With DFT (PBEsol), we obtain for InAlN2 (P3m1) a volume of 12.9 Å³ per atom. Calculations on PdTeSe (P213) with DFT (PBEsol) yield a volume of 21.4 Å³ per atom. Calculations on scandium orthoaluminate (R32) with DFT (PBEsol) yield a volume of 10.1 Å³ per atom. Experiment gives ScAlO3 (Pnma) a volume of 9.30 Å³/atom (diffraction). Calculations on NbTaC (P3m1) with DFT (PBE) yield a volume of 14.1 Å³ per atom.